Calculated properties

tetragonal Cs2TeCl4I2 (No. 139) | r2SCAN+D3(BJ)-ATM | calculated lowest direct band-gap energy E_dir: 2.161 eV
tetragonal CaPt4Si2 (No. 136), neutral Pt-site vacancy, 28-site supercell, all Δμ = 0 relative to the elemental phases | SevenNet-l3i5 (machine-learned potential) | energy of formation: 1.40 eV
rhombohedral Ta5V2C7 (No. 166), W substitutional on Ta (site 3 of 3), x_W = 20% | r²SCAN | near-Fermi-level density of states (DOS, window half-width ≈ 0.4 eV): 0.413 states/eV per atom
MnPd2Ga, thin (100)-oriented layer, ~8 Å slab cut parallel to {110} of the tetragonal parent structure, with In occupying the outermost Ga sites | r²SCAN | work function Φ: 4.32 eV
rhombohedral Zr2FeAl3 (No. 166), Ta substitutional on Zr, 1 out of 8 | GGA-PBEsol | near-Fermi-level density of states (DOS, window half-width ≈ 0.4 eV): 0.927 states/eV per atom | degree of spin polarisation around EF: -8.06 % | net magnetic moment of the simulation cell (spin only): 6.521 Bohr magnetons | maximum spin magnetic moment on a single atom: 1.784 Bohr magnetons
TiTe (Pnma), P substituting for Te, 1 in 16 | r²SCAN | substitution energy: -0.51 eV
(11-20)-oriented rhombohedral FrOsF6 surface (No. 148), 4.0 Å thick film | GGA-PBEsol | magnetic moment: 0.38 μB per atom
TiTa3Mo4 (P4/mmm), Zr substituting for Ta (site 2 of 3), 1 in 12 | BEEF-vdW | near-Fermi-level density of states (DOS, window half-width ≈ 0.4 eV): 1.112 states/eV per atom
cubic Pb2UCoO6 (No. 225) | HSE | magnetic moment: 0.30 μB per atom
(11-20)-oriented trigonal BaCa2Br6 surface (No. 162), 7.4 Å thick film | HSE | calculated band gap: 5.53 eV
(110)-oriented MnP-type IrSi surface (No. 62), 7.0 Å thick film | HSE (remark: doubtful: the k-mesh, or the interpolation on it, may be too coarse) | work function Φ: 4.90 eV [lab value: IrSi (Pnma): work function = 5.08 eV (photoemission in UHV)]
(10-10)-oriented rhombohedral Au2SnSb surface (No. 166), 11.7 Å thick film | GGA-PBEsol (remark: doubtful) | near-Fermi-level density of states (DOS, window half-width ≈ 0.2 eV): 0.404 states/eV per atom
monoclinic GdBiO3 (No. 8) | HSE | E_f: -2.30 eV/atom
tetragonal Sr2CuO2Cl2 (No. 139), neutral Sr-site vacancy, 35-atom supercell | r²SCAN | average outward breathing displacement of the defect's nearest neighbours: 0.157 Å | maximum displacement of a host atom from its unrelaxed position: 0.166 Å
(11-20)-oriented rhombohedral Ga4AlN2P3 surface (No. 160), 7.2 Å thick film | GGA-PBEsol | specific surface energy: 0.57 J m⁻²
cubic YRhSb (No. 216) | r²SCAN | a: 6.521 Å